DFT results

formula & symmetry & system & functional & average volume per atom [Å^3/atom] & experiment \\
\hline
rhombohedral ZnSiN2 & R3m & +1% (0001) biaxial strain & PBE & 11 & - \\
V2GeO4F2 & Pnma & - & PET-OMat-S (machine-learned potential) & 12 & volume = 11.33 Å³/atom (diffraction) \\
hexagonal La2O2S & P-3m1 & - & MACE-MPA-0 (machine-learned potential) & 20 & volume = 19.70 Å³/atom (diffraction) \\
orthorhombic Ru4RhCo3 & Pmm2 & +1% (001) biaxial strain & PBEsol & 12 & - \\
tetragonal WMo2 & I4/mmm & - & EAM (force field) & 16 & - \\
tetragonal Ir2Pd & I4/mmm & -2% uniaxial strain parallel to [001] & PBE & 15 & - \\
monoclinic Y3Sc2Al3N8 & Cm & - & PET-OMat-S (machine-learned potential) & 13 & - \\
rhombohedral Hf2CN & R-3m & +3% uniaxial strain parallel to [0001] & LDA & 12 & - \\
monoclinic Zn4SbB3O10 & Cm & - & MACE-MPA-0 (machine-learned potential) & 12 & - \\
monoclinic LaScO3 & P2/m & - & PBEsol & 14 & LaScO3 (Pnma): volume = 13.31 Å³/atom (diffraction) \\
C15 TiCo2 & Fd-3m & - & PBEsol & 12 & volume = 12.55 Å³/atom (diffraction) \\
rhombohedral InSn & R-3m & - & revTPSS & 26 & - \\
rhombohedral YSc4N5 & R-3m & - & PBEsol & 12 & - \\
trigonal GaAlAs2 & P3m1 & - & LDA & 22 & - \\
rocksalt TiN & - & +0.75% (001) biaxial strain & revTPSS & 10 & unstrained TiN (Fm-3m): volume = 9.51 Å³/atom (diffraction) \\
L12 Fe3Ge & - & - & PBEsol & 12 & Fe3Ge (P63/mmc): volume = 12.21 Å³/atom (diffraction) \\
NiAs-type RhBi & P63/mmc & - & PBE & 22 & volume = 20.55 Å³/atom (diffraction) \\
orthorhombic YGa3N4 & Pmmm & - & PBEsol & 11 & - \\
orthorhombic TaSi & Cmmm & - & LDA & 15 & - \\
NbMoRh6 & P-6m2 & - & PBEsol & 14 & - \\
RuNbO4 & Cmmm & +2.4% uniaxial strain along [010] & MACE-MPA-0 (machine-learned potential) & 12 & - \\
SnHfO4 & P-421m & - & PBE & 13 & - \\
InAlP2 & P-4m2 & - & PBEsol & 23 & - \\
PbCO4 & I41md & - & PBE & 16 & - \\
trigonal Pb3Se2Te & P-3m1 & +1.5% (0001) biaxial strain & PW91 & 32 & - \\
trigonal YScAlN3 & P3m1 & - & PET-OMat-S (machine-learned potential) & 12 & - \\
monoclinic CoPt2NiSi4 & Pm & -2% (010) biaxial strain & PBEsol & 13 & - \\
WSbCl & P-6m2 & at 1 GPa & rev-vdW-DF2 & 20 & - \\
orthorhombic ZrTi2N3 & Immm & - & PET-OMAD-S (machine-learned potential) & 10 & - \\
tetragonal perovskite BaTiO3 & - & at p = 8 GPa & SCAN & 12 & BaTiO3 (P4mm) at ambient pressure: volume = 12.85 Å³/atom (diffraction) \\
AlInGa2O6 & P-3m1 & - & PBEsol & 11 & - \\
Ga4PAsSb2 & P1 & +0.75% uniaxial strain along [100] & PET-OMat-S (machine-learned potential) & 26 & - \\